Calculated properties

## iron(II) titanate (space group #2)
r²SCAN+U results
computed band gap: 1.99 eV

## MnSi<sub>4</sub>P<sub>5</sub> (space group #1)
HSE06 results
computed band gap: 1.03 eV

## BaLa2In2O7 (space group P42/mnm)
HSE06 results
computed band gap: 4.09 eV

## AcZrNbO6 (space group P-31c)
r²SCAN results
computed band gap: 4.30 eV

## As2Te2S (space group R-3m)
HSE06 results
computed band gap: 1.02 eV

## LuYInSbO<sub>7</sub> (space group #74)
r²SCAN results
computed band gap: 3.08 eV

## Ga4SbSi3P3N12 (space group P-43n)
HSE06 results
computed band gap: 5.20 eV

## rhenium sulfide selenide (space group #2)
vdW-DF-cx results
computed band gap: 0.56 eV
lab value: ReSeS (alloy, P-1): optical gap 1.39 eV (exciton peak in optical absorption)

## BaTiO(TeO3)2 (space group Ama2)
HSE06 results
computed band gap: 3.17 eV

## Tl<sub>2</sub>HgSe<sub>2</sub> (space group #36)
HSE06 results
computed band gap: 1.32 eV

## RbHf<sub>6</sub>(CN<sub>2</sub>)<sub>2</sub>F<sub>21</sub> (space group #42)
r²SCANh results
computed band gap: 4.63 eV

## ZnGa<sub>2</sub>GeN<sub>4</sub> (space group #31)
HSE06 results
computed band gap: 3.19 eV
lab value: ZnGa2GeN4 (alloy, P63mc): band gap 3.02 eV